Simulation summary

crystal; space group; case; functional; remark; result; observed
Ti4CrCN4; I4mm; -; r2SCAN meta-GGA; doubtful: it includes the strain energy of another functional's geometry; heat of formation -1.56 eV/atom; -
C9H8BrNTe; P-1; -; r²SCAN+D3(BJ); -; me* 1.64 m0; -
As9Se4S2; P-1; -; r²SCAN+rVV10; -; DOS near EF (about ±0.4 eV) 0.304 states/eV per atom; -
Pt2GeSi2; P63/mmc; -; HSE06 hybrid DFT; -; calculated energy gap 0.00 eV; -
C12H36Cl12O6S6Tc3; P-1; -; PBEsol+SOC; -; magnetic moment 0.12 μB per atom; -
ordered Pd4Te0.5S0.5; P-4; +3% shear strain between [110] and [001]; optB88-vdW; -; DOS near EF (about ±0.2 eV) 0.487 states/eV per atom; -
Co2Ag2Ni; I4mm; -; PBEsol+DMFT; -; "largest local d moment surviving at long times in the paramagnet 1.178 μ_B; largest instantaneous d-shell moment m_inst 1.723 μ_B; quasi-particle mass in units of the bare band mass 3.315"; -
ordered Mg0.6Hg0.4Se; I-4m2; +1.5% biaxial strain in the (001) plane, other dimensions held; DD-r²SCANH; -; calculated energy gap 1.53 eV; -
Ta3VC2P2; P-3m1; -; r2SCAN meta-GGA; -; "mass density 10.94 g cm⁻³; average nearest-neighbor distance ⟨dNN⟩ 2.262 angstrom; lattice parameter along the a axis 3.250 angstrom; lattice constant c 22.56 angstrom; mean distance d_avg of the 3 nearest atoms from the Ta site 2.207 angstrom"; -
rhombohedral double perovskite Ba2BiTaO6; -; at 6 GPa; vdW-DF-cx; -; "lowest photon energy hν with α ≥ 10 μm⁻¹ 3.161 eV; reflectance R at λ = 589 nm 19.54 %; index of refraction n for 589 nm light 2.584; extinction coefficient at 589 nm 0.000; index of refraction n for 193 nm light 1.890; extinction coefficient at 193 nm 1.385"; -
LaFeO3; Imma; -1.6% biaxial strain in the (001) plane; HSE06 hybrid DFT; doubtful; calculated energy gap 1.76 eV; -
HfNbSnS6; Cm; -; r²SCAN+rVV10; -; DOS near EF (about ±0.2 eV) 0.285 states/eV per atom; -
Ir2CoAl4; P4/mmm; on the lattice of Cu2CoAl4; PBEsol+SOC; -; "DOS near EF (about ±0.2 eV) 0.425 states/eV per atom; maximum local spin moment 0.285 μ_B; largest orbital moment magnitude on any atom 0.011 μ_B"; -
ordered Zr0.5Ti0.5FeIrSi; P-4m2; -; revTPSS; doubtful: it includes the strain energy of another functional's geometry; heat of formation -0.67 eV/atom; -
RbMgCrI6; P312; -; HLE16; doubtful; harmonic average of the effective mass of holes over crystal directions 1.303 m0; -
ScGe3O6H3; R3m; -; DFT-LDA; -; calculated energy gap 1.88 eV; -
In3Cu2Co2Sb3; P3m1; -; DFT (PBEsol); -; volume per atom 18.9 Å^3/atom; -
TaRh; P21/m; -; optB88-vdW; -; calculated energy gap 0.00 eV; TaRh (phase not stated): band gap 0 eV (a metal, no gap)
Ni9AlSn2; P4/mmm; -; MACE-MPA-0 (machine-learned potential); -; "C44 105.2 GPa; ν_VRH 0.297; polycrystalline longitudinal sound velocity 5.584 km s⁻¹; aggregate shear-wave velocity VS 3.000 km s⁻¹; Debye temperature derived from elastic moduli 431.2 K"; -
MoPd5Si4; P4/mmm; -; DFT (PBEsol); without LO-TO splitting; top zone-centre optical mode 312 cm⁻¹; -
WCr4Al; F-43m; -; PET-OMat-S (machine-learned potential); -; volume per atom 12.9 Å^3/atom; -
MgCuZn2O4; I-42m; at 4 GPa; CHGNet 0.3.0 (machine-learned potential); -; volume per atom 11.8 Å^3/atom; -
C12H8AgN5O3; C2; at 1.5 GPa; CHGNet 0.3.0+D3(BJ) (machine-learned potential); -; volume per atom 9.8 Å^3/atom; C12H8AgN5O3 (C2) at ambient pressure: volume 11.46 Å³/atom (293 K, diffraction)
Ca2Au3P; R-3m; on the lattice of Ca2Rh3P; PBEsol+SOC; -; DOS near EF (about ±0.2 eV) 0.350 states/eV per atom; -